Calculated properties

Crystal, Space group, Method, V/N [Å³ per atom], measured
CaZrO3, R3c, r2SCAN, 13.2, CaZrO3 (Pm-3m): volume 12.99 Å³/atom (diffraction)
Ba3SiO, "R-3, #148", HSE06, 33.8, -
CuScTe2, "P3m1, #156", r2SCAN+rVV10, 25.6, -
BaTlGeH, "P3m1, #156", PBEsol, 24.3, -
TiTa2S6, "P-31m, #162", r2SCAN+rVV10, 19.4, -
Mg2Rh, "I4/mmm, #139", PBEsol, 16.8, -
BaGe4, "I4/mmm, #139", r2SCAN, 24.7, -
LiSbO2, "C2/c, #15", r2SCAN+rVV10, 15.0, -